Calculated properties

Se3 Sn2 Te1 Zn2 (space group Pmmm) by LDA (remark: doubtful: it includes the strain energy of another functional's geometry) → formation energy -0.22 eV per atom
C4 Hf3 Si2 Ti3 (space group P3m1) by SevenNet-l3i5 (machine-learned potential) → formation energy -0.87 eV per atom
Bi1 Cl2 F2 Na1 (space group P4mm) by PBE → formation energy -1.88 eV per atom
Cd1 In4 O8 Zn1 (space group F-43m) by PBE → formation energy -1.48 eV per atom
Nb8N5 (space group Cmmm) by PBE → formation energy -0.93 eV per atom
Cd4 S1 Se3 (space group P4/mmm) by SevenNet-l3i5 (machine-learned potential) → formation energy -0.48 eV per atom
Ge3 Pt2 Si1 (space group Cm) by PBEsol → formation energy -0.09 eV per atom
C1 Hf4 N5 Nb2 (space group P-3m1) by PW91 → formation energy -1.55 eV per atom
Cl1 Mn2 Sb1 (space group P-6m2) by PBE → formation energy -0.04 eV per atom
Mo6 Nb1 Ta1 (space group P4/mmm) by PBEsol → formation energy 0.24 eV per atom
Ge1 O8 Si3 (space group P312), ordering with P312 symmetry, 50% of pairs unlike by PBEsol → formation energy -2.56 eV per atom
C1 Hf2 Si1 (space group R-3m) by PBE → formation energy -0.75 eV per atom
Ge1 Nb1 Si3 Ti1 (space group C222) by PBEsol → formation energy -0.60 eV per atom
Al4 S1 Se3 (space group P3m1) by r²SCAN+rVV10 → formation energy -0.87 eV per atom
Ag1 Cr1 Dy1 O4 (space group P4/nmm) by PBE+U → formation energy -2.25 eV per atom
S1 Se5 Sn3 (space group P3m1) by r2SCAN (remark: doubtful: it includes the strain energy of another functional's geometry) → formation energy -0.42 eV per atom
Mo2 S1 Se3 (space group P3m1) by PET-OMAD-S (machine-learned potential) (remark: doubtful: it includes the strain energy of another functional's geometry) → formation energy -0.77 eV per atom
Al2 C4 Cr3 Ti3 (space group P-3m1) by SevenNet-l3i5 (machine-learned potential) → formation energy -0.47 eV per atom
fluorite-type IrO2 by rSCAN (remark: doubtful: it includes the strain energy of another functional's geometry) → formation energy -0.53 eV per atom [experiment: IrO2 (P42/mnm): formation enthalpy -243 kJ/mol, or -0.838 eV/atom (298 K, Barin thermochemical tables)]
Au1 Ir1 Ti6 (space group Pm-3) by PBE (remark: doubtful: it includes the strain energy of another functional's geometry) → formation energy -0.47 eV per atom
C1 N2 Nb1 Ta2 (space group Amm2) by LAK (remark: doubtful: it includes the strain energy of another functional's geometry) → formation energy -0.96 eV per atom
N8 Nb5 Ta3 (space group Pm) by PBEsol → formation energy -1.30 eV per atom
YFeO3 (space group R-3c) by PBEsol → formation energy -2.47 eV per atom
Y2Al3BN6 (space group Cm) by PBE → formation energy -1.05 eV per atom
P1 Sb1 Sc1 Ta1 (space group P-6m2), ordering with P-6m2 symmetry, 5% of pairs unlike by MACE-MPA-0 (machine-learned potential) → formation energy -0.79 eV per atom
A-type Gd2O3 by r2SCAN (remark: doubtful: it includes the strain energy of another functional's geometry) → formation energy -3.69 eV per atom [experiment: Gd2O3 (Ia-3): formation enthalpy -1839 kJ/mol]
As1 Br1 Ca1 Sr1 (space group P4/mmm) by PBE → formation energy -1.48 eV per atom
Cu1 Mg1 O2 (space group P-6m2) by MACE-MPA-0 (machine-learned potential) → formation energy -1.68 eV per atom
PdAu (space group Imma) by PBEsol → formation energy -0.06 eV per atom
Co1 Ir3 O6 (space group Cmmm) by PBE+U → formation energy -1.08 eV per atom
Au1 Mn2 Ni4 Pd1 (space group Pmmm) by PBEsol → formation energy -0.07 eV per atom
O6 Sn1 Sr1 Ti2 (space group Amm2) by MACE-MPA-0 (machine-learned potential) → formation energy -2.90 eV per atom